Calculated properties

We ran GGA-PBE on MgInAlO4 (R3m) (at 4.5 GPa) and found that its volume is 11.2 Å³ per atom.
When Cu₇Ni (Cmmm) (at 4 GPa) is calculated with GFN1-xTB (tight binding), the volume is 13.0 Å³ per atom.
When O₆SnSr₂Ti (P4/mmm) (at 4 GPa) is calculated with CHGNet 0.3.0+D3(BJ) (machine-learned potential), the volume is 12.5 Å³ per atom.
When face-centered cubic gold is calculated with r²SCAN, the volume is 17.6 Å³ per atom. As measured, it has a volume of 16.96 Å³/atom (diffraction).
When InSn₅ (F222) (under biaxial strain of -1% in the (001) plane) is calculated with PET-OMat-S (machine-learned potential), the volume is 27.8 Å³ per atom.
When ZrMoCSi (R3m) is calculated with GGA-PBEsol, the volume is 14.2 Å³ per atom.
We ran GGA-PBEsol on Br₃NY₂ (Ibam) (at 1.5 GPa) and found that its volume is 22.9 Å³ per atom.
We ran GGA-PBE on B32 lithium aluminide (under biaxial strain of -1% in the (111) plane) and found that its volume is 15.8 Å³ per atom.